According to HSE06@PBE, Ga3AlAs4 in P3m1 has a computed VBM–CBM gap of 1.4 eV. Experiment gives Ga0.75Al0.25As (alloy, F-43m) a band gap of 1.81 eV (film, 300 K, direct, reflectivity). According to r2SCAN meta-GGA, K3CuCrO4 in Cmcm has a largest local spin magnetic moment μ<sub>spin</sub> of 3.440 μ_B. At the PBE+D3(BJ) level, Sb2Te3 in Pnma (+2.4% uniaxial strain along [001]) shows a maximum first-shell Te–neighbour separation r<sub>max</sub> of 3.319 Å and an average lateral strain of -0.880 %. At the r2SCAN meta-GGA level, Mn<sub>2</sub>K<sub>2</sub>RbF<sub>7</sub> in I4/mmm, No. 139 (remark: not the ground state) shows a lowest zone-center optical phonon frequency (negative if imaginary) of 61.69 cm⁻¹. At the DFT-LDA level, Ag<sub>7</sub>Li in Fm-3m, No. 225 shows a lowest zone-center optical phonon frequency (negative if imaginary) of 68.12 cm⁻¹. According to rigid-ion Morse (force field), Co<sub>2</sub>MgO<sub>3</sub> in P3m1, No. 156 has a bulk modulus of 117 GPa. At the DFT (PBE) level, Li<sub>4</sub>SiO<sub>4</sub> in Cmcm, No. 63 (with the lattice vectors of Li<sub>4</sub>GeO<sub>4</sub>) shows a computed VBM–CBM gap of 5.1 eV. According to DFT (PBE), Pr2Pd9Ni12Ge6 in Fm-3m has a cell length a of 12.02 Å. At the PBE0 level, alpha-quartz-type FePO<sub>4</sub> in P3<sub>1</sub>21, No. 152 (-1% biaxial strain parallel to (11-20)) (remark: not the ground state) shows a computed VBM–CBM gap of 4.8 eV. At the DFT-LDA level, BiScSe<sub>2</sub>Te in R3m, No. 160 shows an orientationally averaged effective hole mass (harmonic average) of 0.350 mₑ, a Voigt–Reuss–Hill shear modulus of 26.56 GPa, a VRH-averaged elastic modulus E of 66.64 GPa, an elastic modulus C<sub>11</sub> of 90.71 GPa and an elastic modulus C<sub>12</sub> of 27.15 GPa. According to SevenNet-0 (machine-learned potential), Na<sub>3</sub>AsS<sub>3</sub> in R3c, No. 161 has an elastic modulus C<sub>44</sub> of 10.23 GPa, a Voigt-Reuss-Hill Poisson ratio ν<sub>VRH</sub> of 0.302, a longitudinal sound velocity v<sub>l</sub> (polycrystalline) of 3.608 km/s, an aggregate shear-wave velocity V<sub>S</sub> of 1.922 km/s and a θ<sub>D</sub>^el of 223.9 K. At the revTPSS level, Mo<sub>2</sub>WN<sub>3</sub> in P-6m2, No. 187 (uniaxial strain ∥ [0001]: -3%) shows a computed VBM–CBM gap of 0.0 eV. At the rVV10 level, GeBiSbTe4 in #166 (-1% uniaxial deformation along [1-100]) shows a volume per atom of 33 Å³ per atom. At the rSCAN level, IrNiGeSi in P4mm shows a near-Fermi-level density of states (DOS, window half-width ≈ 0.2 eV) of 0.355 states/eV per atom and a mean magnitude of the group velocity on the Fermi surface of 5.174 10⁵ m/s. At the r2SCAN meta-GGA level, VLi<sub>2</sub>O<sub>3</sub> in Cc, No. 9 (AFM, alternating (001) planes) shows a magnetization M of 0.0 μB/atom. According to MACE-MPA-0 (machine-learned potential), H<sub>2</sub>CdSnO<sub>4</sub> in Pm, No. 6 (remark: without LO-TO splitting) has a highest optical phonon frequency at Γ of 2463 cm⁻¹. At the Stillinger-Weber (force field) level, HgZn<sub>6</sub>Te<sub>7</sub> in R3m, No. 160 (remark: without LO-TO splitting) shows a highest optical phonon frequency at Γ of 277 cm⁻¹. At the SCAN level, vacancy-ordered double perovskite SnRb<sub>2</sub>Cl<sub>6</sub> shows a computed direct band gap of 3.011 eV. In experiments on SnRb2Cl6 (Fm-3m), the optical gap is 4.42 eV (powder, diffuse reflectance). According to HSE06@PBE, InGaS3 in R-3 (+1.5% uniaxial strain along [0001], other dimensions held) (remark: doubtful: the step to a band edge, which was taken from another method's bands, may not hold here) has a computed VBM–CBM gap of 0.9 eV. Measurements on unstrained InGaS3 (P61) find a band gap of 2.73 eV (imaging spectroscopic ellipsometry). According to MACE-MPA-0 (machine-learned potential), LiPtSi in F-43m, No. 216 (+1% biaxial strain parallel to (001)) has an E<sub>strained</sub> − E<sub>unstrained</sub> of 0.773 meV atom⁻¹ and a mean in-plane normal stress in the tension-positive convention of 0.810 GPa. According to DFT (PBEsol), SnHgNb<sub>6</sub> in Pm-3, No. 200 (remark: doubtful: it includes the strain energy of another functional's geometry) has a ΔE<sub>f</sub> of -0.1 eV per atom. At the PBE+D3(BJ) level, TaScSb2Cl2 in P2/m shows a ΔE<sub>f</sub> of -0.7 eV per atom. At the RPBE level, WMoN in P2/m (+3% shear strain between [010] and [100]) shows a near-Fermi-level density of states (DOS, window half-width ≈ 0.2 eV) of 0.581 states/eV per atom, an E<sub>strained</sub> − E<sub>unstrained</sub> of 3.423 meV atom⁻¹ and a shear stress of 2.982 GPa. At the DFT (PBE) level, Sb<sub>4</sub>Ga<sub>3</sub>BN<sub>8</sub> in Pm, No. 6 shows a mean Sb-site bond distance (CN = 4) of 2.343 Å. At the WC level, InLi3H8N4 in I-4 (remark: doubtful: it includes the strain energy of another functional's geometry) shows a ΔE<sub>f</sub> of -0.4 eV per atom. At the DFT (PBEsol) level, ordered Si<sub>0.5</sub>Ge<sub>0.5</sub>O<sub>2</sub> in Cmmm, No. 65 shows a lowest zone-center optical phonon frequency (negative if imaginary) of 171.3 cm⁻¹. At the DFT (PBE) level, ordered GaAs<sub>0.5</sub>Sb<sub>0.5</sub> in R3m, No. 160 (remark: doubtful: it includes the strain energy of another functional's geometry) shows a ΔE<sub>f</sub> of -0.2 eV per atom. According to revPBE, wurtzite MgTe (-0.5% biaxial strain parallel to (0001)) has an orientationally averaged effective hole mass (harmonic average) of 0.485 mₑ, an E<sub>strained</sub> − E<sub>unstrained</sub> of -0.330 meV atom⁻¹ and a mean in-plane normal stress in the tension-positive convention of -0.281 GPa. At the PET-MAD-S 1.6 (machine-learned potential) level, wurtzite ZnO in P63mc (-3% biaxial strain in the (0001) plane) shows a volume per atom of 11 Å³ per atom. When unstrained ZnO (P63mc) is measured, the volume is 11.90 Å³/atom (293 K, diffraction). At the DFT (PBE) level, HfTiTa2Si8 in Pm (-1.2% biaxial strain in the (001) plane) shows a near-Fermi-level density of states (DOS, window half-width ≈ 0.4 eV) of 0.413 states/eV per atom, an E<sub>strained</sub> − E<sub>unstrained</sub> of 4.079 meV atom⁻¹ and a mean in-plane normal stress in the tension-positive convention of -3.752 GPa. At the r2SCAN meta-GGA level, CdSnS<sub>2</sub> in P4/mmm, No. 123 (uniaxial strain ∥ [100]: +3%) shows a volume per atom of 22 Å³ per atom. According to rev-vdW-DF2, Ge<sub>2</sub>Bi<sub>4</sub>Se<sub>3</sub>Te<sub>5</sub> in R3m, No. 160 has a crystallographic density D<sub>x</sub> of 7.485 g/cm3, an average nearest-neighbor distance ⟨d<sub>NN</sub>⟩ of 2.962 Å, a cell length a of 4.239 Å, a unit-cell edge length c of 79.37 Å and a Bi-site bond distance averaged over the first neighbor shell of 3.217 Å.